r2SCAN shifted to the HSE06 gap predicts that CaHoCuS3 [Cmcm, #63] has a long-wavelength refractive index of 2.47, an optical dielectric constant of 6.09, a n(589 nm) of 2.62, a long-wavelength Δn of 0.068, a birefringence (λ = 589 nm) of 0.071 and a direct absorption onset at α = 1 μm⁻¹ of 2.89 eV.
r2SCAN+rVV10 shifted to the HSE06 gap predicts that Hg(SeH)Br [Cm, #8] has a long-wavelength refractive index of 2.32, an optical dielectric constant of 5.39, a n(589 nm) of 2.64, a long-wavelength Δn of 0.368, a birefringence (λ = 589 nm) of 0.859 and a direct absorption onset at α = 1 μm⁻¹ of 2.17 eV.
r2SCAN+U shifted to the HSE06 gap predicts that Cu2Mn2O7 [C2/c, #15] has a long-wavelength refractive index of 2.51, an optical dielectric constant of 6.31, a n(589 nm) of 2.78, a long-wavelength Δn of 0.551, a birefringence (λ = 589 nm) of 0.735 and a direct absorption onset at α = 1 μm⁻¹ of 2.58 eV.
r2SCAN+U shifted to the HSE06 gap gives Ba2La2CoW2O12 [R-3m, #166] a long-wavelength refractive index of 2.19, an optical dielectric constant of 4.82, a n(589 nm) of 2.27, a long-wavelength Δn of 0.071, a birefringence (λ = 589 nm) of 0.085 and an Abbe's number of 22.
Measurements on GaSb (F-43m) find an electronic permittivity of 14.44. Measurements on GaSb (zincblende, F-43m) find a refractive index of 3.82 (at 1708 nm). r2SCAN+rVV10 shifted to the HSE06 gap predicts that wurtzite GaSb [P63mc, #186] has a long-wavelength refractive index of 3.60, an optical dielectric constant of 12.9, a n(589 nm) of 4.52, a long-wavelength Δn of 0.046, a birefringence (λ = 589 nm) of 0.208 and a direct absorption onset at α = 1 μm⁻¹ of 0.99 eV.
r2SCAN shifted to the HSE06 gap with spin–orbit coupling predicts that CsTl2SrCl5 [Immm, #71] has a long-wavelength refractive index of 1.78, an optical dielectric constant of 3.16, a n(589 nm) of 1.82, a long-wavelength Δn of 0.066, a birefringence (λ = 589 nm) of 0.074 and an Abbe's number of 25.
r2SCAN shifted to the HSE06 gap gives K3Rh2IrO6 [C2/m, #12] a long-wavelength refractive index of 2.32, an optical dielectric constant of 5.37, a n(589 nm) of 2.44, a long-wavelength Δn of 0.363, a birefringence (λ = 589 nm) of 0.466 and an Abbe's number of 12.
r2SCAN+rVV10 shifted to the HSE06 gap predicts that C34H32N2O4 [P-1, #2] has a long-wavelength refractive index of 1.92, an optical dielectric constant of 3.68, a n(589 nm) of 2.07, a long-wavelength Δn of 0.595, a birefringence (λ = 589 nm) of 0.765 and a direct absorption onset at α = 1 μm⁻¹ of 2.54 eV.
r2SCAN+rVV10 shifted to the HSE06 gap gives RbTl2HoBr6 [R3, #146] a long-wavelength refractive index of 1.88, an optical dielectric constant of 3.54, a n(589 nm) of 1.94, a long-wavelength Δn of 0.039, a birefringence (λ = 589 nm) of 0.045 and an Abbe's number of 22.
r2SCAN shifted to the HSE06 gap predicts that LiYbO2 [I41/amd, #141] has a long-wavelength refractive index of 1.77, an optical dielectric constant of 3.14, a n(589 nm) of 1.79, a long-wavelength Δn of 0.014, a birefringence (λ = 589 nm) of 0.017 and an Abbe's number of 55.
r2SCAN shifted to the HSE06 gap gives SrSeO4 [P21/c] a long-wavelength refractive index of 1.71, an optical dielectric constant of 2.93, a n(589 nm) of 1.73, a long-wavelength Δn of 0.048, a birefringence (λ = 589 nm) of 0.051 and an Abbe's number of 59.
r2SCAN+rVV10 shifted to the HSE06 gap predicts that Rb3PrNd2Te6 [C2/m] has a long-wavelength refractive index of 2.48, an optical dielectric constant of 6.16, a n(589 nm) of 2.82, a long-wavelength Δn of 0.169, a birefringence (λ = 589 nm) of 0.322 and a direct absorption onset at α = 1 μm⁻¹ of 2.63 eV.
r2SCAN+rVV10 shifted to the HSE06 gap predicts that CuMnInSe3 [Cm, #8] has a long-wavelength refractive index of 2.76, an optical dielectric constant of 7.60, a n(589 nm) of 3.14, a long-wavelength Δn of 0.084, a birefringence (λ = 589 nm) of 0.082 and a direct absorption onset at α = 1 μm⁻¹ of 1.45 eV.
r2SCAN+rVV10 shifted to the HSE06 gap predicts that (H5O2)(BF4) [P21/c, #14] has a long-wavelength refractive index of 1.37, an optical dielectric constant of 1.86, a n(589 nm) of 1.37, a long-wavelength Δn of 0.015, a birefringence (λ = 589 nm) of 0.015 and an Abbe's number of 130.
r2SCAN shifted to the HSE06 gap gives Li2Cu5Si4O14 [P-1, #2] a long-wavelength refractive index of 1.77, an optical dielectric constant of 3.14, a n(589 nm) of 1.81, a long-wavelength Δn of 0.142, a birefringence (λ = 589 nm) of 0.166 and an Abbe's number of 30.
r2SCAN shifted to the HSE06 gap predicts that BaTi2F10 [C2/c, #15] has a long-wavelength refractive index of 1.62, an optical dielectric constant of 2.61, a n(589 nm) of 1.64, a long-wavelength Δn of 0.036, a birefringence (λ = 589 nm) of 0.038 and an Abbe's number of 47.
r2SCAN shifted to the HSE06 gap gives K2MnCr2S6 [C2/m] a long-wavelength refractive index of 2.80, an optical dielectric constant of 7.84, a n(589 nm) of 2.99, a long-wavelength Δn of 0.493, a birefringence (λ = 589 nm) of 1.099 and a direct absorption onset at α = 1 μm⁻¹ of 1.43 eV.
r2SCAN+rVV10 shifted to the HSE06 gap predicts that Ba4P2O [I4mm, #107] has a long-wavelength refractive index of 2.68, an optical dielectric constant of 7.21, a n(589 nm) of 3.07, a long-wavelength Δn of 0.030, a birefringence (λ = 589 nm) of 0.174 and a direct absorption onset at α = 1 μm⁻¹ of 1.30 eV.
r2SCAN shifted to the HSE06 gap gives Bi2TeO6 [Cmce, #64] a long-wavelength refractive index of 2.25, an optical dielectric constant of 5.08, a n(589 nm) of 2.33, a long-wavelength Δn of 0.063, a birefringence (λ = 589 nm) of 0.076 and an Abbe's number of 22.
r2SCAN+rVV10 shifted to the HSE06 gap gives NH4B6PO10(OH)4·H2O [P-1, #2] a long-wavelength refractive index of 1.51, an optical dielectric constant of 2.27, a n(589 nm) of 1.51, a long-wavelength Δn of 0.084, a birefringence (λ = 589 nm) of 0.086 and an Abbe's number of 94.
r2SCAN shifted to the HSE06 gap predicts that Na2SrSnS4 [R3c, #161] has a long-wavelength refractive index of 2.11, an optical dielectric constant of 4.44, a n(589 nm) of 2.20, a long-wavelength Δn of 0.035, a birefringence (λ = 589 nm) of 0.039 and an Abbe's number of 16.
r2SCAN+rVV10 shifted to the HSE06 gap predicts that Mg2HgSe3 [Cc, #9] has a long-wavelength refractive index of 2.36, an optical dielectric constant of 5.58, a n(589 nm) of 2.62, a long-wavelength Δn of 0.023, a birefringence (λ = 589 nm) of 0.072 and a direct absorption onset at α = 1 μm⁻¹ of 2.25 eV.
r2SCAN shifted to the HSE06 gap predicts that Sm3ONSe2 [C2/m] has a long-wavelength refractive index of 2.45, an optical dielectric constant of 6.02, a n(589 nm) of 2.61, a long-wavelength Δn of 0.057, a birefringence (λ = 589 nm) of 0.082 and an Abbe's number of 12.
r2SCAN+rVV10 shifted to the HSE06 gap predicts that KHIBr [Pm] has a long-wavelength refractive index of 1.69, an optical dielectric constant of 2.87, a n(589 nm) of 1.74, a long-wavelength Δn of 0.286, a birefringence (λ = 589 nm) of 0.327 and an Abbe's number of 24.
r2SCAN+rVV10 shifted to the HSE06 gap gives Rb2CoPd2S4 [Fmmm, #69] a long-wavelength refractive index of 2.50, an optical dielectric constant of 6.24, a n(589 nm) of 2.91, a long-wavelength Δn of 0.204, a birefringence (λ = 589 nm) of 0.343 and a direct absorption onset at α = 1 μm⁻¹ of 2.09 eV.
r2SCAN+rVV10 shifted to the HSE06 gap predicts that Cs6Te2Se [Immm] has a long-wavelength refractive index of 1.90, an optical dielectric constant of 3.63, a n(589 nm) of 2.02, a long-wavelength Δn of 0.003, a birefringence (λ = 589 nm) of 0.003 and a direct absorption onset at α = 1 μm⁻¹ of 3.13 eV.
r2SCAN+rVV10 shifted to the HSE06 gap predicts that Sc2OI3 [C2/m, #12] has a long-wavelength refractive index of 2.50, an optical dielectric constant of 6.24, a n(589 nm) of 2.79, a long-wavelength Δn of 0.111, a birefringence (λ = 589 nm) of 1.661 and a direct absorption onset at α = 1 μm⁻¹ of 1.27 eV.
r2SCAN shifted to the HSE06 gap predicts that Ra2PdO3 [Immm] has a long-wavelength refractive index of 2.21, an optical dielectric constant of 4.89, a n(589 nm) of 2.33, a long-wavelength Δn of 0.243, a birefringence (λ = 589 nm) of 0.317 and a direct absorption onset at α = 1 μm⁻¹ of 2.91 eV.
r2SCAN shifted to the HSE06 gap gives InCrS2 [Cm, #8] a long-wavelength refractive index of 3.31, an optical dielectric constant of 10.9, a n(589 nm) of 4.52, a long-wavelength Δn of 0.312, a birefringence (λ = 589 nm) of 1.252 and a direct absorption onset at α = 1 μm⁻¹ of 1.82 eV.
r2SCAN+rVV10 shifted to the HSE06 gap predicts that LiGeCl3 [R3m, #160] has a long-wavelength refractive index of 1.81, an optical dielectric constant of 3.28, a n(589 nm) of 1.85, a long-wavelength Δn of 0.031, a birefringence (λ = 589 nm) of 0.038 and an Abbe's number of 28.
r2SCAN shifted to the HSE06 gap gives BaSrTi2N4 [P4mm, #99] a long-wavelength refractive index of 2.63, an optical dielectric constant of 6.90, a n(589 nm) of 2.92, a long-wavelength Δn of 0.059, a birefringence (λ = 589 nm) of 0.112 and a direct absorption onset at α = 1 μm⁻¹ of 1.98 eV.
r2SCAN shifted to the HSE06 gap gives LiLaCd2O4 [Cmcm, #63] a long-wavelength refractive index of 2.09, an optical dielectric constant of 4.37, a n(589 nm) of 2.15, a long-wavelength Δn of 0.061, a birefringence (λ = 589 nm) of 0.069 and an Abbe's number of 23.